Computed values

## C6H2Cl4 (P2_1/c, no. 14)
rVV10 results
computed smallest direct gap: 3.504 eV

## CoMo5W2 (Pmmm, no. 47)
HISS results
density of states within about 0.2 eV of the Fermi level: 0.360 states/eV per atom
spin polarisation near the Fermi level: 29.63 %
largest spin moment on one atom: 2.036 μB

## iron monoaluminide (FeAl) (Pnma, no. 62)
PBEsol results
volume: 12.4 Å³ per atom
measured: FeAl (Pm-3m): volume = 12.32 Å³/atom (diffraction)

## LaZnSi (P-6m2)
MACE-MPA-0 (machine-learned potential) results
volume: 22.6 Å³ per atom

## PbZn2AuBa (I4mm, no. 107), lattice fixed to that of BaAuZn2Ge
PBEsol results
bulk modulus: 104 GPa

## TiZrSi (Pnma, no. 62)
r2SCAN results
density: 5.231 g/cm³
mean distance to the nearest neighbour: 2.659 Å
lattice constant a: 6.895 Å
lattice constant b: 3.760 Å
lattice constant c: 8.189 Å
mean distance from the Ti site to its 4 nearest neighbours: 2.622 Å

## NbTa3Zr2N2 (P4mm, no. 99)
sX-LDA results
density of states within about 0.2 eV of the Fermi level: 0.501 states/eV per atom

## IrCo3Ti4Sb4 (P-43m, no. 215)
RS-DDH results
computed band gap: 0.98 eV

## Ni2PtFe3 (P3m1, no. 156), lattice fixed to that of Ru3PtNi2
PBEsol results
density of states within about 0.2 eV of the Fermi level: 1.387 states/eV per atom
spin polarisation near the Fermi level: -73.40 %
largest spin moment on one atom: 2.762 μB
orbital moment of the most magnetic element: 0.080 μB

## Cu2PtAl3 (P4/mmm)
EAM (force field) results
remark: doubtful: it relaxed to a cell whose proportions differ from the given one's by over 8%; without LO-TO splitting
highest zone-center phonon frequency: 288 cm⁻¹

## Cu5Ag (P-3m1, no. 164)
EAM (force field) results
elastic constant C44: 24.89 GPa
Poisson's ratio (Hill average): 0.399
longitudinal speed of sound in a polycrystal: 4.067 km/s
transverse speed of sound in a polycrystal: 1.666 km/s
elastic Debye temperature: 238.7 K

## Hf2ZrSe4Te2 (Cm), at 8 GPa
rev-vdW-DF2 results
volume: 22.7 Å³ per atom

## CrRu2Pt6 (C2/m)
MACE-MPA-0 (machine-learned potential) results
remark: not the ground state
bulk modulus: 253 GPa

## BaSeCl (C2/m, no. 12)
sX-LDA results
computed smallest direct gap: 2.527 eV

## As4Te3 (R-3m, no. 166)
HSE06 results
volume: 26.0 Å³ per atom

## C4H9NO2Se (P-1), +1% uniaxial strain along [010], other dimensions held
HSE06+D3(BJ) results
computed band gap: 5.07 eV

## dimolybdenum carbide (Mo2C) (Pbcn, no. 60), +1.5% biaxial strain parallel to (100)
HISS results
density of states within about 0.4 eV of the Fermi level: 0.388 states/eV per atom
energy relative to the unstrained cell: 8.949 meV/atom
mean in-plane stress, positive in tension: 7.999 GPa

## SnSr3Te4 (Pmm2, no. 25), +2% [001] uniaxial strain, lateral dimensions fixed
PBEsol results
computed smallest direct gap: 0.930 eV

## RuMn3Ti4 (Pmmm, no. 47), -0.8% biaxial strain parallel to (001)
r2SCAN results
remark: doubtful
computed band gap: 0.00 eV

## In4CuAg3Te8 (P-4, no. 81)
r2SCAN results
lattice constant a: 6.429 Å
lattice constant c: 12.80 Å
density: 5.860 g/cm³
mean distance to the nearest neighbour: 2.735 Å

## Ta2NbGa2 (P4/mbm)
PBEsol results
remark: without LO-TO splitting
highest zone-center phonon frequency: 308 cm⁻¹

## L12 AgCu3
OFR2 results
volume: 12.7 Å³ per atom

## AlKSe2 (I4/mcm, no. 140), +1.2% biaxial strain parallel to (001)
HLE17 results
onset of strong absorption (10 per μm): 4.479 eV
reflectance at 589 nm: 13.11 %
refractive index at 589 nm: 2.135
extinction coefficient at 589 nm: 0.000
refractive index at 193 nm: 2.525
extinction coefficient at 193 nm: 1.671

## Cd2N (Pbcn, no. 60)
HSE06 results
computed band gap: 0.00 eV

## CuNa5O2Te (P4/mmm, no. 123), +3.6% shear, axes [100] and [001]
HSE06 results
computed smallest direct gap: 2.921 eV
hole mass (harmonic mean over directions): 0.842 m_e
energy relative to the unstrained cell: 0.906 meV/atom
shear stress: 0.404 GPa

## MnPtCo4 (Cmmm)
PET-OMat-S (machine-learned potential) results
lowest optical phonon at the zone centre (negative if imaginary): 120.5 cm⁻¹

## LaLi2Si2 (P4/mmm, no. 123)
HSE06 results
remark: doubtful: it includes the strain energy of another functional's geometry
formation energy: -0.45 eV per atom

## PdPt5Ge3 (Amm2, no. 38)
vdW-DF2 results
density of states within about 0.2 eV of the Fermi level: 0.265 states/eV per atom

## Hg3K2FrSb2 (R-3m, no. 166)
r2SCAN results
formation energy: -0.21 eV per atom

## CuCoAlIr (P3m1, no. 156)
PBEsol results
density of states within about 0.2 eV of the Fermi level: 0.929 states/eV per atom
mean Fermi velocity: 2.330 10⁵ m/s
spin polarisation near the Fermi level: -3.14 %
largest spin moment on one atom: 1.042 μB

## Cu3IrMg4 (P4/mmm, no. 123)
HSE06 results
bulk modulus: 84 GPa

## BiSnNi (R-3m, no. 166)
LDA results
density of states within about 0.2 eV of the Fermi level: 0.364 states/eV per atom